Calculated properties

| formula | symmetry | case | method | remark | result | observed |
|---|---|---|---|---|---|---|
| RbHS | #160 | (11-20) surface, 7.7 Å film | HSE06 | - | E_vac − E_CBM 1.4 eV | - |
| ordered Mg0.875Zn0.125 | #156 | neutral antisite Mg on the Zn sublattice, 72-atom cell | HSE06 | - | density of electronic states g(E) within roughly 0.4 eV on either side of the Fermi level 0.300 states/eV per atom | - |
| MgCu5 | #216 | - | BLYP | - | density of electronic states g(E) within roughly 0.4 eV on either side of the Fermi level 0.320 states/eV per atom | - |
| V3Mo3Al | #2 | (001) surface, 11.4 Å film | HSE12 | - | work function 4.5 eV | - |
| Zn4P2BrCl | #82 | - | PBEsol | - | longitudinal sound speed in the polycrystalline material 4.216 km s⁻¹; aggregate shear-wave velocity VS 2.107 km s⁻¹; ΘD (elastic) 250.7 K | - |
| BaAgInP2 | #12 | neutral P-site vacancy (3-fold site), 30-atom cell, from the pure elements | PBEsol | doubtful | ΔEf 1.1 eV | - |
| BaHfN2 | P4/nmm | - | HSE06 | - | calculated widest DOS gap near the Fermi level EF 2.340 eV; calculated electronic gap between occupied and empty levels 2.340 eV | band gap = 2.17 eV (polycrystal, optical absorption edge) |
| Si3Ge2C | #36 | - | r²SCAN | - | bulk elastic modulus 117 GPa | - |
| A15 Cr3Si | - | - | vdW-DF-cx | - | density of electronic states g(E) within roughly 0.4 eV on either side of the Fermi level 0.697 states/eV per atom | - |
| ZrMn2B2 | #139 | (100) surface, 11.8 Å film | HISS | - | calculated energy band gap 0.0 eV | - |
| VCo2Ni3 | #8 | - | SevenNet-0 (machine-learned potential) | - | aggregate shear-wave velocity VS 2.541 km s⁻¹; ΘD (elastic) 383.4 K | - |
| ordered Mg0.5Cd0.5O | #59 | (010) surface, 9.0 Å film | HISS | - | calculated energy band gap 3.6 eV | - |
| CrPS4 | C2/m | - | r²SCAN+rVV10 | - | heat of formation -0.7 eV atom⁻¹ | - |
| In3Cu2Co2Sb3 | #156 | (11-20) surface, 8.3 Å film | HSE06 | - | calculated energy band gap 0.0 eV | - |
| Ba2SrB2O6 | #12 | (100) surface, 8.5 Å film | r²SCAN+D3(BJ) | - | calculated energy band gap 3.5 eV | - |
| La2NiAgZn | #11 | Li-on-Ag substitution, 25% Li | HISS | - | density of electronic states g(E) within roughly 0.4 eV on either side of the Fermi level 0.591 states/eV per atom | - |
| V4W5 | #12 | (010) surface, 6.5 Å film | r²SCAN | - | density of electronic states g(E) within roughly 0.2 eV on either side of the Fermi level 1.070 states/eV per atom | - |
| Al7P6As | #160 | neutral P-site vacancy (site 5 of 6), 56-atom cell, from the pure elements | LAK | doubtful: it includes the strain energy of another functional's geometry | ΔEf 4.8 eV | - |
| Ta5WMo6 | #71 | neutral Mo-site vacancy (next to 7 Ta and 1 W), 24-atom cell, from the pure elements | PBEsol | - | ΔEf 3.7 eV | - |
| hcp Ni | P63/mmc | (10-11) surface, 7.5 Å film | PBEsol | - | average nearest-neighbor distance ⟨dNN⟩ 2.408 angstrom; film thickness (nucleus to nucleus) 5.811 angstrom; minimum interatomic distance 2.395 angstrom | - |
| Mg4Co | C2/c | (001) surface, 3.9 Å film | PBEsol | - | work function 3.5 eV | - |
| M'-LuTaO4 | #13 | Mo-on-Lu substitution, 1 in 4 | mBEEF | - | total spin magnetic moment of the cell 3 Bohr magnetons; max. atomic spin moment ms 2.498 Bohr magnetons | - |
| ordered PtSe1.5Te0.5 | #10 | 2D form, 2 layers | optB88-vdW | - | density of electronic states g(E) within roughly 0.2 eV on either side of the Fermi level 0.216 states/eV per atom | - |
| TiPd5Si | #123 | neutral Pd-site vacancy (11-fold site), 28-atom cell, from the pure elements | MACE-MPA-0 (machine-learned potential) | - | ΔEf 1.9 eV | - |